Computed values

compound	symmetry	case	method	remark	result	measured
ZrFe4Si2	Pnnm	(110) surface	RPBE	-	RPBE-calculated adsorption energy E_ads for COOH -0.34 eV; RPBE-calculated adsorption energy E_ads for HCOO -3.05 eV; ΔE_COOH* − ΔE_HCOO* calculated with RPBE 2.705 eV	-
CaCdBi2	P4/nmm, No. 129	-	r²SCAN+rVV10	-	net magnetic moment μ 0.00 μB per atom	-
Cs2PbO2	P-1	Au on Pb's site	the study of a defect (r²SCAN+rVV10, against HSE06's band edges, with one trapped carrier's self-interaction removed)	-	defect formation energy for a midgap Fermi level, minimized over the allowed atomic chemical potentials 0.47 eV	-
Ta2V3Ru	P6_3/mmc, No. 194	-	r²SCAN+rVV10	-	net magnetic moment μ 0.00 μB per atom	-
Zr3NiO	Cmcm, No. 63	(010) facet	r2SCAN meta-GGA	-	Ead (intact H2, r2SCAN) -0.26 eV	-
CaY2BeO5	Pna2_1, No. 33	-	r2SCAN meta-GGA	-	r2SCAN high-frequency relative permittivity 4.06	-
Zn2SiSe4	I-42m, No. 121	-	HSE06 hybrid DFT	-	calculated smallest direct band-gap energy Eg,dir 3.31 eV	-
Sc36In18BN18	P3m1, No. 156	spin-unpolarized	r2SCAN meta-GGA	-	E_form -1.22 eV atom⁻¹	-
PbCu7In8Te16	I-4, No. 82	-	HSEsol	-	E_form -0.34 eV atom⁻¹	-
BaPd2In5	Immm, No. 71	(103) facet	r2SCAN meta-GGA	on (103), with the saddle 0.18 eV below the gas	dissociative adsorption barrier of gas-phase H2S (r2SCAN) 0.00 eV	-
BiMg2O2(AsO4)	Cmcm, No. 63	-	r²SCAN+rVV10	-	E_form -2.13 eV atom⁻¹	-
CrB-type LaGa	-	spin-unpolarized	r2SCAN meta-GGA	-	crystal density 6.18 g/cm3; cohesion energy 4.08 eV atom⁻¹; electronic density of states at the Fermi level N(EF) 0.67 per eV per atom	-
Sc10In3Te3	P-62m, No. 189	-	r²SCAN+rVV10	-	particle elongation (Gibbs–Wulff construction) 1; flatness of the Wulff construction 1.15; percentage area of the main crystallographic form in the equilibrium habit 42 %; weighted surface energy of the Wulff shape 1.177 J m-2; nanoparticle formation energy (size 5 nm) -0.549 eV atom⁻¹; Wulff shape sphericity Ψ 0.94	-
AgNiF3	Cmcm, No. 63	-	r2SCAN meta-GGA	-	net magnetic moment μ 0.00 μB per atom	-
IrCuZn	C2/m, No. 12	-	r2SCAN meta-GGA	-	calculated band-gap energy 0.00 eV	-
PdAsS	P2_13, No. 198	(100) facet	RPBE	-	adsorption energy of atomic oxygen at the GGA-RPBE level 1.45 eV; RPBE-calculated adsorption energy E_ads for OH 0.35 eV; relative adsorption energy Ead(O) − Ead(OH) at the RPBE level 1.10 eV	-
Pr3Pd4Ge4	Immm, No. 71	(121) facet	r2SCAN meta-GGA	-	vacuum work function 3.62 eV	-
barium magnesium niobate	P-3m1, No. 164	neutral O vacancy	r2SCAN meta-GGA	-	vacancy-induced Δμ_tot 0.00 Bohr magnetons	-
RaCa7Zr12O32	Cm, No. 8	-	HSE06 hybrid DFT	-	calculated band-gap energy 5.37 eV	-
beta-K2SO4-type thallium selenate	-	-	r²SCAN+rVV10	-	mean atomic volume 18.1 Å^3/atom	volume = 18.84 Å³/atom (291 K, diffraction)
BaZnBi2	I4/mmm, No. 139	(001) facet	RPBE	relaxed again to a volume 9% larger than its try's	adsorption energy of atomic hydrogen at the GGA-RPBE level -0.29 eV	-
β-yttrium fluoride	-	Ca on the Y site	r²SCAN, against HSE06's band edges	-	acceptor CTL w.r.t. VBM 2.19 eV; depth of the defect's deepest level from the nearer band edge 2.19 eV; peak emission energy Eem of the defect 5.40 eV; classical barrier for nonradiative carrier capture 2.73 eV	-
CrVW2O8	C2/m, No. 12	-	r²SCAN+U	-	bulk modulus K 243 GPa	-
Cd11Pd(CN2)12	C2/m, No. 12	-	B3LYP	-	calculated band-gap energy 2.28 eV	-
CdGaAlTe4	I-4	(110) surface	r²SCAN+rVV10	may be polar	surface energy 0.57 J m-2	-
Bi3TeSe6	P2_1/m, No. 11	-	r²SCAN+rVV10	-	net magnetic moment μ 0.00 μB per atom	-
Ag4In4(TeO4)(SeO4)7	Cm, No. 8	-	r2SCAN meta-GGA	-	r2SCAN high-frequency relative permittivity 3.28	-
CuAu-ordered Ga0.5Al0.5As	-	-	DD-RSH-CAM with spin-orbit coupling	-	calculated DD-RSH-CAM direct–fundamental gap difference Eg,dir − Eg 0.12 eV	-
monoclinic nickel diphosphide	C2/c, No. 15	-	r²SCAN+rVV10	-	bulk modulus K 123 GPa	-
Mg3Mo2O9	P2_1/m, No. 11	-	DD-RSH-CAM with spin-orbit coupling	-	calculated DD-RSH-CAM direct–fundamental gap difference Eg,dir − Eg 0.03 eV	-
La2ZnPdO6	R-3, No. 148	-	HSE06 hybrid DFT	-	net magnetic moment μ 0.00 μB per atom	-
sudovikovite (platinum diselenide)	-	-	r²SCAN+rVV10	-	E_exfol 22.1 meV/Å^2; non-dispersion part of the exfoliation energy 2.81 meV/Å^2	-